[DFT (r2SCAN)] PrZn3MnN4 (Pm): ΔHf = -0.4 eV/atom
[r2SCAN+rVV10] MoNSeO7 (P-1): ΔHf = -1.1 eV/atom
[DFT (r2SCAN)] MgPt7(110) (Fm-3m): surface energy = 1.9 J m-2
[r2SCAN+rVV10] Cr2Te2S(011) (Pbcn): WF = 5.3 eV
[r2SCAN+U] CaYNiF7 (P21): crystal density = 4.27 g cm⁻³, decomposition energy (negative if stable) = 45 meV per atom
[r2SCAN+U] K4Fe3GaO8 (P21/c) (remark: the magnetic order is undecided): maximum atomic magnetic moment μ_max = 3.73 Bohr magnetons, saturation magnetic polarisation Js = 0.00 T, E(lowest non-FM order) − E(FM) = -147 meV per magnetic atom
[DFT (r2SCAN)] Mn2B (P6222): atomic volume = 9 Å³/atom; vs experimental value: Mn2B (I4/mcm): volume 9.29 Å³/atom (diffraction)
[DFT (r2SCAN)] Al4SiC2 (P21/c): ΔHf = -0.1 eV/atom
[DFT (r2SCAN)] Ba3HfO5 (P4/mmm): ΔHf = -3.3 eV/atom
[the RPA on the spins' coupling (on r2SCAN+U's orbitals)] Ca2Tc3O8 (C2/m): E_AFM − EFM (RPA) = -68 meV per magnetic atom
[r2SCANh] Zn3Mn5O8 (I-43m): atomic volume = 13 Å³/atom
[DFT (r2SCAN)] SrCo2NbN3 (Cmc21): theoretical minimum direct energy gap = 1.18 eV
[DFT (r2SCAN)] YTiN (Cmm2): ΔHf = -1.3 eV/atom
[DFT (r2SCAN)] FeNiSi (Pnma): G-modulus = 85 GPa, Young's modulus = 220 GPa
[DFT (r2SCAN)] ordered Sc0.75Al0.25N (P3m1) (remark: the magnetic order is undecided): maximum atomic magnetic moment μ_max = 0.29 Bohr magnetons, saturation magnetic polarisation Js = 0.01 T, absolute spin polarisation at the Fermi level = 56 %, E(lowest non-FM order) − E(FM) = 1 meV per magnetic atom
[DFT (r2SCAN)] Cr3NiGe4 (R3): maximum atomic magnetic moment μ_max = 2.74 Bohr magnetons, saturation magnetic polarisation Js = 0.00 T, absolute spin polarisation at the Fermi level = 0.00 %, E(lowest non-FM order) − E(FM) = -55 meV per magnetic atom
[DFT (HSE06)] Ni4AlGeO8 (R3m), start: HSE06: bandgap of the HSE06 calculation used as input to G0W0 = 1.86 eV
[DFT (r2SCAN)] LaCu2Au4 (P63/mcm): ΔHf = -0.5 eV/atom
[DFT (r2SCAN)] Sr2RhSe3F (P21/c): theoretical minimum direct energy gap = 0.08 eV
[r2SCAN+DMFT at 600 K with a fixed double counting, paramagnetic] FeRu4Si (P-6m2), double counting: fixed, kelvin: 600: energy gap from paramagnetic DMFT = 0.0 eV, mass enhancement m*/m from DFT+DMFT = 1.41
[r2SCAN+D4] Nb2VTeSe8 (P21/m): magnetization M = 0.0 Bohr magnetons per atom
[DFT (r2SCAN)] CoGaAl2 (Cm): ΔHf = -0.3 eV/atom
[r2SCAN+U] Ca3MnAsF5 (P-3m1): ΔHf = -3.3 eV/atom
[r2SCAN+rVV10] ZrAsTe (Immm), spin-unpolarized: ΔHf = -1.0 eV/atom
[DFT (r2SCAN)] Co3RhSi2 (P21/m): ΔHf = -0.4 eV/atom
[DFT (r2SCAN)] FeCo3Ni4Si4 (P63/mmc) (remark: the magnetic order is undecided): magnetization M = 0.5 Bohr magnetons per atom
[r2SCAN+U] MnO (P63/m): compression modulus = 89 GPa; vs experimental value: MnO (manganosite, Fm-3m): bulk modulus 144 GPa (isothermal, static compression)
[r2SCAN+rVV10] Sc3Zr4S7 (P-6): magnetization M = 0.0 Bohr magnetons per atom
[r2SCAN+rVV10] Pb3Se4 (P21): atomic volume = 29 Å³/atom
[DFT (r2SCAN)] rhombohedral HgTiO3(10-10) (R3c): surface energy = 0.9 J m-2
[DFT (r2SCAN)] CaFe2ScN3 (R3m): magnetization M = 0.0 Bohr magnetons per atom
[r2SCAN+rVV10] Mn3Te2Cl4(101) (Pnnm): E_vac − E_VBM = 5.5 eV